Q: What does HSE06 give for Ag10PtAu (Fmmm) (+1.5% (100) biaxial strain)?
A: The DOS near E_F (about ±0.4 eV) is 0.238 states/eV per atom, the E(ε) − E(0) is 3.936 meV atom⁻¹ and the mean in-plane stress (negative in compression) is 2.386 GPa.

Task: estimate the r2SCAN+D3(BJ) result for AgCu2InS4 (I-42m).
Answer: DOS near E_F (about ±0.2 eV) 0.689 states/eV per atom

Q: What does HISS+SOC give for Ba2AuSb (P4/mmm) (on the lattice of Sr2AuSb)?
A: The DOS near E_F (about ±0.2 eV) is 0.232 states/eV per atom and the mean magnitude of the group velocity on the Fermi surface is 6.426 10⁵ m/s.

Task: estimate the LDA result for TlHCl2 (R-3m).
Answer: V/N 29.6 Å^3/atom

Q: What does r2SCAN+rVV10 give for Mn2AlIn (P4/mmm)?
A: The calculated E_g is 0.00 eV.

Q: What does PBEsol give for Al4RhNi (I4/mmm) (lattice fixed to that of Mg4RhNi)?
A: The ρλ product along [001] is 25.77 10⁻¹⁶ Ω m².

Task: estimate the MACE-MPA-0 (machine-learned potential) result for InCu3O2 (R-3m) (under an applied pressure of 5 GPa) (remark: doubtful: it relaxed to a cell whose proportions differ from the given one's by over 8%).
Answer: V/N 14.7 Å^3/atom

Q: What does r²SCAN give for Ga2AlP2As (P-3m1)?
A: The DOS near E_F (about ±0.2 eV) is 0.390 states/eV per atom, the G_H is 45.84 GPa, the Young's modulus E in the Hill approximation is 118.5 GPa, the elastic modulus C11 is 160.3 GPa, the elastic modulus C12 is 64.19 GPa and the elastic modulus C13 is 62.18 GPa.

Task: estimate the r²SCAN result for Ta2AgGa5 (P4/mmm) (lattice fixed to that of Ta2AgAl5).
Answer: calculated E_g 0.00 eV

Task: estimate the PBEsol result for BeOsPb (I4mm).
Answer: B_0 135 GPa

Q: What does HSE06 give for Ti7AlN2 (Fm-3m)?
A: The calculated E_g is 0.00 eV.

Q: What does PBEsol give for RbTl3In4Se4 (Cm) (remark: doubtful: the cell and its end members may not have kept one structure)?
A: The ΔH_mix relative to RbInSe (Cmcm) and TlInSe (Cmcm) is -5.295 meV atom⁻¹.

Task: estimate the r²SCAN result for Ti2Pt2NiCuZn2 (P-4m2).
Answer: ρ 11.02 g/cm3 and avg. NN distance r_NN 2.612 Å

When MgTe (F-43m) is measured, the band gap is 3.4 eV (zincblende, direct, low temperature).
Task: estimate the LC-ωPBE result for zinc-blende magnesium telluride.
Answer: calculated E_g^dir 7.859 eV

Q: What does TM give for GaTaO4 (gallium tantalate) (F-43m) (remark: doubtful)?
A: The hole effective mass m_h* harmonically averaged over directions is 3.447 m0.

Task: estimate the PBEsol result for Mg4SSe2Te (P-4m2).
Answer: ε_s 7.5

Task: estimate the DD-r2SCANH+SOC result for β-hafnium molybdate (C2/c) (+1% (001) biaxial strain).
Answer: calculated E_g 5.30 eV

Task: estimate the HSE06 result for TiCu2Al (Fm-3m) (-3% uniaxial strain along [110]) (remark: without LO-TO splitting).
Answer: highest optical phonon frequency at Γ 316 cm⁻¹

Task: estimate the PBEsol result for CrGeSTe (R-3m) (remark: without LO-TO splitting).
Answer: highest optical phonon frequency at Γ 217 cm⁻¹

Task: estimate the PET-OMAD-S (machine-learned potential) result for HfSe (P-6m2).
Answer: elastic modulus C44 130.0 GPa, Poisson's ratio (Voigt–Reuss–Hill average) 0.228, longitudinal sound speed in the polycrystalline material 4.768 km/s, transverse elastic wave velocity in the polycrystal 2.830 km/s and Θ_D (elastic) 350.9 K

Q: What does r2SCANh give for CuAl3As2Te2 (P-4m2)?
A: The calculated E_g^dir is 1.700 eV.

Task: estimate the PBEsol result for SiN2 (Pa-3) (+2% uniaxial strain along [111]).
Answer: V/N 7.4 Å^3/atom

Experiment gives KCO3 (P21/c) a volume of 15.33 Å³/atom (diffraction).
Q: What does HISS give for KCO3 (potassium peroxydicarbonate) (R-3c)?
A: The V/N is 17.9 Å^3/atom.

Q: What does rSCAN give for Ag2CuSn (Imm2) (remark: doubtful: it includes the strain energy of another functional's geometry)?
A: The formation energy from the elements is 0.11 eV atom⁻¹.